When YbPt₂B (P6₂22, no. 180) is calculated with HISS, the theoretical band gap is 0.00 eV. We ran r²SCAN on the Si₄CGe₃(100) surface (I4̄2m, no. 121) (13.1 Å film) and found that its surface energy is 1.53 J/m2. We ran WC on Cu₂SnTe₃ (Imm2, no. 44) and found that its energy of formation is 0.02 eV/atom. As measured, Cu2SnTe3 (phase not stated) has a formation enthalpy of -118.7 kJ/mol, or -0.205 eV/atom (298 K, EMF). We ran r2SCAN+SOC on the point defect Sc_Ni in Ni₂In₃ (P3̄m1, no. 164) (5.56% Sc) and found that its density of states within about 0.4 eV of the Fermi level is 0.338 states/eV per atom. When an atomically thin sheet of WSTe is calculated with r²SCAN, the electron affinity is 3.82 eV. We ran PBEsol on the WFeIr₂(100) surface (I4/mmm, no. 139) (3.8 Å film) and found that its surface energy is 3.40 J/m2. When SbP (P1̄, no. 2) is calculated with r2SCAN+D3(BJ), the volume is 25.4 Å³/atom. When the Cu₂HfS₃(110) surface (C2/m, no. 12) (10.8 Å film) is calculated with r²SCAN, the surface energy is 0.62 J/m2. We ran PBEsol+DMFT on CrCoAl₅ (P4/mmm, no. 123) and found that its largest lasting moment of a d shell in the paramagnet is 2.623 μB and its largest instantaneous moment of a d shell is 3.112 μB. We ran PET-OMat-S (machine-learned potential) on the point defect Cu_Zn in Sr₄Zn (I4/mmm, no. 139) (1 in 5) and found that its substitution energy is 0.56 eV. We ran WC on the point defect As_S (next to 1 Sn and 2 Ti) in a sheet of Hf₂Ti₂SnS₁₀ (1 in 30) and found that its theoretical gap between filled and empty levels is 0.000 eV. When the (001) surface of TiAu2Zn2 (Cmcm) (8.6 Å film) is calculated with r2SCAN+SOC, the work function is 4.48 eV. When the point defect Cu_Si in PtGaSi (F4̄3m, no. 216) (1 in 8) is calculated with HSE06, the density of states within about 0.4 eV of the Fermi level is 0.321 states/eV per atom. We ran PBEsol on ilmenite-type ZnSiO3 (R-3) and found that its volume is 9.0 Å³/atom. Experimentally, ZnSiO3 (C2/c) has a volume of 11.05 Å³/atom (diffraction). When the Na₂CrO₄(100) surface (I4̄2m, no. 121) (13.8 Å film) is calculated with HSE12s (remark: doubtful: it includes the strain energy of another functional's geometry), the surface energy is 0.30 J/m2. When RbLiCl2 (P4/nmm) is calculated with r²SCAN, the volume is 26.0 Å³/atom. We ran r²SCAN on Na₃LiO₄ (Cm, no. 8) (remark: doubtful: the cell and its end members may not have kept one structure) and found that its energy of mixing from LiO and NaO in the C2/m structure is 44.58 meV/atom. We ran PBEsol on Ta₄Mn₆NiAu (P3̄m1, no. 164) and found that its bulk modulus is 269 GPa. We ran PBEsol on UNi₂ (P6₃/mmc, no. 194) and found that its spin polarisation near the Fermi level is 24.40 % and its largest spin moment on one atom is 1.055 μB. When the Hf₃Ni₂Zn₉(010) surface (Immm, no. 71) (9.1 Å film) is calculated with r²SCAN, the density of states within about 0.2 eV of the Fermi level is 0.594 states/eV per atom. We ran BEEF-vdW on the (010) surface of HgSn3SbAs (P21/m) (8.2 Å film) and found that its density of states within about 0.2 eV of the Fermi level is 0.369 states/eV per atom. We ran r2SCAN+rVV10 on VHf₂Se₄S₂ (C2/m, no. 12) (remark: doubtful) and found that its density of states within about 0.4 eV of the Fermi level is 0.357 states/eV per atom. When Yb₂Ni₄SnPb (P4/mmm, no. 123) is calculated with PBEsol (remark: doubtful: the average over energy may be far from the value at the Fermi level itself, and can even change the other way), the density of states within about 0.4 eV of the Fermi level is 3.659 states/eV per atom. When the BaAgSbSe₃(010) surface (P2₁/m, no. 11) (8.5 Å film) is calculated with optB88-vdW, the electron affinity is 3.30 eV. When the NaLi₂LaP₂(112̄0) surface (P3̄m1, no. 164) (6.4 Å film) is calculated with optB88-vdW (remark: doubtful: it includes the strain energy of another functional's geometry), the surface energy is 1.12 J/m2. We ran HSE06 on TaW₃Se₆Te₂ (P6̄m2, no. 187) and found that its density of states within about 0.4 eV of the Fermi level is 0.175 states/eV per atom. We ran HSE06 on the (100) surface of Ba2Y2Bi2S (I4/mmm) (10.3 Å film) and found that its work function is 2.64 eV. When the point defect V_Ba⁰ in Ba₄Sr₅Ir (I4/mmm, no. 139) (30-atom cell) is calculated with r²SCAN, the density of states within about 0.4 eV of the Fermi level is 1.102 states/eV per atom. When the Sn₃Ge₂Si(010) surface (Cm, no. 8) (8.6 Å film, hydrogen-capped) is calculated with HSE06, the theoretical band gap is 1.67 eV. When Sc₄Ta₂BC₃ (P1, no. 1) is calculated with PET-OMat-S (machine-learned potential), the transverse speed of sound in a polycrystal is 3.666 km/s and the elastic Debye temperature is 487.7 K. When La4Cu4S7O (R3m) is calculated with HSE06, the median energy of the optical transitions is 6.049 eV. When the (100) surface of TiNbMo5 (Fmm2) (7.9 Å film) is calculated with PBEsol, the surface energy is 3.23 J/m2.